DFT results

[r²SCAN] Co-Ni-Al compound CoNi14Al (Amm2): volume = 10.7 Å^3/atom
[r2SCAN+rVV10] BaHgSiSe4 (Ama2): volume = 29.2 Å^3/atom
[r²SCAN] La6CoIr2Pd (R3): volume = 29.6 Å^3/atom
[r²SCAN] Zr3Ag (Imm2): volume = 21.6 Å^3/atom [measured: Zr3Ag (P4/mmm): volume 20.78 Å³/atom (diffraction)]
[r²SCAN] strontium palladium aluminum germanide Sr2Pd3AlGe4 (P-4m2): volume = 19.9 Å^3/atom
[r2SCAN+U] strontium chromium oxide Sr2CrO4 (Pna2_1): volume = 14.9 Å^3/atom
[r²SCAN] radium cerium silver sulfide Ra2CeAg5S6 (C2/m): volume = 24.5 Å^3/atom
[r²SCAN] Ti-Ta-Rh compound TiTa2Rh9 (P4/mmm): volume = 14.3 Å^3/atom